LDA gives AlB2-type MgB2 a bulk modulus of 161 GPa. Measurements on MgB2 (P6/mmm) find a bulk modulus of 151 GPa (X-ray powder diffraction in diamond anvil cell).
GGA-PBEsol predicts that LiPd5As in P4/mmm (remark: doubtful) has a density of states within about 0.2 eV of the Fermi level of 0.473 states/eV per atom.